{"formula": "MgBeSe₂", "sg": "I4̄2d", "case": "temperature: 300, mass of: Be, mass: 200.6", "xc": "Boltzmann equation in r²SCAN+rVV10, with Be's mass set to 200.6", "off-diagonal share of the phonon thermal conductivity at 300 K from r2SCAN Boltzmann transport with one atomic species assigned a different mass [%]": 1.38, "r2SCAN BTE 4ph share of heat-carrying phonon scattering at T = 300 K with mass substitution on one element [%]": 5.9, "mean free path Λ50 at which the normalized cumulative κ_lat reaches 0.5 (r²SCAN BTE, one element's mass modified, T = 300 K) [nm]": 132.1, "a-axis lattice thermal conductivity κ_lat at 300 K with mass substitution on one element (r2SCAN, phonon BTE) [W/(m K)]": 7.55, "b-direction κph at 300 K from the Peierls–Boltzmann equation at the r²SCAN level, with one element assigned a different atomic mass [W/(m K)]": 7.55, "c-axis lattice thermal conductivity at 300 K from the Boltzmann transport equation in r2SCAN with the atomic mass of one element altered [W/(m K)]": 7.76}
{"formula": "Mg4Pt2Cd", "sg": "R-3m", "xc": "r²SCAN", "shear modulus [GPa]": 34, "elastic modulus (E) [GPa]": 90}
{"formula": "YAuSi", "sg": "P6₃/mmc", "xc": "r²SCAN", "ρ [g/cm3]": 8.40, "formation energy with respect to competing phases [meV atom⁻¹]": -29, "cohesive energy [eV/atom]": 4.99, "D(EF) [per eV per atom]": 0.44}
{"formula": "BaLa₂O₄", "sg": "Fd3̄m", "xc": "phonons at Γ and the response to a field (r²SCAN)", "static dielectric constant εs (AMSET input)": 18.3, "ħω_po [meV]": 57}
{"formula": "Ba₃SeO₆", "sg": "R3̄", "case": "wavelength: 204", "xc": "HSE06 with independent particles, at long wavelengths", "static refractive index (HSE06, independent-particle approximation)": 1.91, "HSE06 independent-particle birefringence in the long-wavelength limit": 0.011}
{"formula": "ScO", "sg": "Pmmn", "xc": "r²SCAN", "λ × mean-squared phonon energy from r2SCAN (SOC correction included, if any) [meV²]": 330, "Allen–Dynes logarithmic average frequency [meV]": 33.1}
{"formula": "La₃Mo₂O₁₀", "sg": "P1", "xc": "r²SCAN+U", "ρ [g/cm3]": 5.93, "formation energy with respect to competing phases [meV atom⁻¹]": 47}
{"formula": "YTa3O9", "sg": "P21/m", "xc": "r²SCAN", "highest principal lattice thermal conductivity (LTC) at 300 K from an r2SCAN phonon BTE calculation [W/(m K)]": 8.20}
{"formula": "Mn₂In₂O₇", "sg": "Fd3̄m", "case": "gap: HSE06, wavelength: 589, thickness: 200", "xc": "r²SCAN+U with independent particles and HSE06's gap, at 589 nm", "sub-direct-gap refractive index n(589 nm)": 2.61, "birefringence at 589 nm (if below the direct band gap)": 0.000}
{"formula": "ScAg₂In₄", "sg": "P4/mmm", "xc": "r²SCAN", "ρ [g/cm3]": 7.74, "formation energy with respect to competing phases [meV atom⁻¹]": 21, "cohesive energy [eV/atom]": 3.00, "D(EF) [per eV per atom]": 0.34}
{"formula": "B-Nb₂O₅", "sg": "C2/c", "case": "(111) surface plane", "xc": "r²SCAN", "VBM depth below vacuum [eV]": 7.7, "experimental value": "Nb2O5 (phase not stated): ionisation energy = 7.79 eV"}
{"formula": "CaZnO₂", "sg": "Pna2₁", "xc": "r²SCAN", "average volume per atom [Å3/atom]": 14}
{"formula": "Cu₂MoSe₄", "sg": "I4̄2m", "xc": "rev-vdW-DF2", "calculated band gap [eV]": 0.8}
{"formula": "Tl2Ag2GeTe4", "sg": "P2/c", "xc": "r²SCAN+rVV10", "shear modulus [GPa]": 7, "elastic modulus (E) [GPa]": 20}
{"formula": "Sc₄C₃", "sg": "I4̄3d", "xc": "derived from AMSET without the carriers' screening of phonons (r²SCAN's bands fitted to HSE06's, with spin-orbit coupling), and from the phonons' Boltzmann equation (r²SCAN+rVV10)", "zT_max (n-type, 300 K, calculated κ_lat)": 0.0422}
{"formula": "MgAl₂Se₄", "sg": "R3̄m", "xc": "HSE06", "calculated lowest direct bandgap [eV]": 2.09}
{"formula": "antiperovskite Sc₃TlC", "xc": "r²SCAN", "average volume per atom [Å3/atom]": 19}
{"formula": "Nd2Fe15Co2", "sg": "R-3m", "xc": "r²SCAN", "B0 [GPa]": 131}
{"formula": "MgAg₂Sn", "sg": "Fm3̄m", "case": "(110) surface plane", "xc": "r²SCAN", "work function φ [eV]": 4.2}
{"formula": "CuSbS₂", "sg": "Pnma", "xc": "HSE06+D3", "heat of formation [eV/atom]": -0.3, "experimental value": "formation enthalpy = -126.9 kJ/mol (powder, 298 K, EMF with a Cu+ solid electrolyte)"}
{"formula": "Sr6PdAu2", "sg": "Pnnm", "xc": "r²SCAN", "shear modulus [GPa]": 9, "elastic modulus (E) [GPa]": 24}
{"formula": "K₃CaHP₂O₈", "sg": "C2/m", "xc": "HSE06+D3", "average volume per atom [Å3/atom]": 14}
{"formula": "ZnSnAsP", "sg": "Cc", "xc": "r²SCAN+rVV10", "shear modulus [GPa]": 39, "elastic modulus (E) [GPa]": 100}
{"formula": "Sc₂VIr₅B₂", "sg": "P4/mbm", "xc": "r²SCAN", "shear modulus [GPa]": 121, "elastic modulus (E) [GPa]": 313}